First-principles data

Calculations on RbSiH₂ (space group C2) ((100) in-plane biaxial strain of -1%) with DFT-PBEsol (remark: without LO-TO splitting) yield a highest zone-center phonon frequency of 1879 cm⁻¹.

Calculations on ordered Ba₀.₂₅Sr₀.₇₅NiSi (space group I4mm) with DFT-HSE06 (remark: without LO-TO splitting) yield a highest zone-center phonon frequency of 354 cm⁻¹.

With DFT-PBEsol, we obtain for In₃Al₃Sb₂As₄ (space group P3m1) (P = 4 GPa) (remark: without LO-TO splitting) a highest zone-center phonon frequency of 387 cm⁻¹.

With DFT-PBEsol, we obtain for GeSiO4 (space group P2/c) (remark: without LO-TO splitting) a highest zone-center phonon frequency of 845 cm⁻¹.

Experimentally, Ge (diamond, Fd-3m) at ambient pressure has a highest zone-centre phonon of 300.7 cm⁻¹ (single crystal, 298 K, Raman scattering). With DFT-PBEsol, we obtain for germanium (P = 3 GPa) (remark: without LO-TO splitting) a highest zone-center phonon frequency of 300 cm⁻¹.

Calculations on MgY₂Te₄ (space group R3̄m) (lattice parameters set to MgBi₂Te₄ values) with HSE06+D3 (remark: without LO-TO splitting) yield a highest zone-center phonon frequency of 239 cm⁻¹.

With r2SCAN+D3(BJ), we obtain for ZrTi2Se6 (space group R-3) (+4.5% biaxial strain in the (0001) plane, other dimensions held) (remark: without LO-TO splitting) a highest zone-center phonon frequency of 252 cm⁻¹.

With DFT-r2SCAN, we obtain for Mg₂Co₃In (space group Cmmm) (lattice parameters set to Mg₂Rh₃In values) (remark: doubtful: the run may have ended in a false, metastable or unconverged electronic or spin state; without LO-TO splitting) a highest zone-center phonon frequency of 284 cm⁻¹.

With DFT-PBEsol, we obtain for ordered AlP₀.₅Sb₀.₅ (space group P3m1) (remark: without LO-TO splitting) a highest zone-center phonon frequency of 412 cm⁻¹.

In the lab, Cu2CdGeSe4 (Pmn21) shows a highest zone-centre phonon of 277 cm⁻¹ (powder, 295 K, micro-Raman). With DFT-PBEsol, we obtain for stannite Cu2CdGeSe4 (space group I-42m) (remark: without LO-TO splitting) a highest zone-center phonon frequency of 261 cm⁻¹.

With DFT-HSE06, we obtain for Li₂GeMoN₄ (space group I4̄) ((001)-plane biaxial strain: +2%, cell clamped out of plane) (remark: without LO-TO splitting) a highest zone-center phonon frequency of 953 cm⁻¹.

Calculations on LaMnBiO₆ (space group P312) with PET-OMat-S (machine-learned potential) (remark: not the ground state; without LO-TO splitting) yield a highest zone-center phonon frequency of 600 cm⁻¹.

With DFT-PBEsol, we obtain for Rb3AuSeS (space group R3c) (remark: without LO-TO splitting) a highest zone-center phonon frequency of 340 cm⁻¹.

With DFT-r2SCAN, we obtain for Co₄Ti₃Fe (space group Im3̄m) (remark: without LO-TO splitting) a highest zone-center phonon frequency of 315 cm⁻¹.

With DFT-PBEsol, we obtain for LaYCu₂ (space group Amm2) (remark: without LO-TO splitting) a highest zone-center phonon frequency of 155 cm⁻¹.

Calculations on Ca3NF3 (space group P21/m) with DFT-HSE06 (remark: without LO-TO splitting) yield a highest zone-center phonon frequency of 511 cm⁻¹.

With PET-OMAD-S (machine-learned potential), we obtain for KNa2Cu3P2 (space group R-3m) (remark: without LO-TO splitting) a highest zone-center phonon frequency of 386 cm⁻¹.

With DFT-HSE06, we obtain for Ca₂LaCu (space group P4mm) (remark: without LO-TO splitting) a highest zone-center phonon frequency of 149 cm⁻¹.

With PET-OMAD-S (machine-learned potential), we obtain for CdZn4Te5 (space group Imm2) (remark: without LO-TO splitting) a highest zone-center phonon frequency of 189 cm⁻¹.

With r2SCAN+D3(BJ)-ATM, we obtain for lithium orthoniobate (space group I4/mmm) (remark: without LO-TO splitting) a highest zone-center phonon frequency of 701 cm⁻¹.

With DFT-r2SCAN, we obtain for BaLaTe2 (space group R-3m) (+2% biaxial strain in the (0001) plane) (remark: without LO-TO splitting) a highest zone-center phonon frequency of 128 cm⁻¹.

With PET-OMat-S (machine-learned potential), we obtain for C49 titanium disilicide (space group Cmcm) (+3% [001] uniaxial strain) (remark: without LO-TO splitting) a highest zone-center phonon frequency of 427 cm⁻¹.

Calculations on Rb2BaCd2O4 (space group C2/m) (on the lattice of Cs2BaCd2O4) with MACE-MPA-0+D3(BJ) (machine-learned potential) (remark: without LO-TO splitting) yield a highest zone-center phonon frequency of 441 cm⁻¹.

With PET-OMat-S (machine-learned potential), we obtain for AgCdAlSe₃ (space group Cm) (remark: without LO-TO splitting) a highest zone-center phonon frequency of 366 cm⁻¹.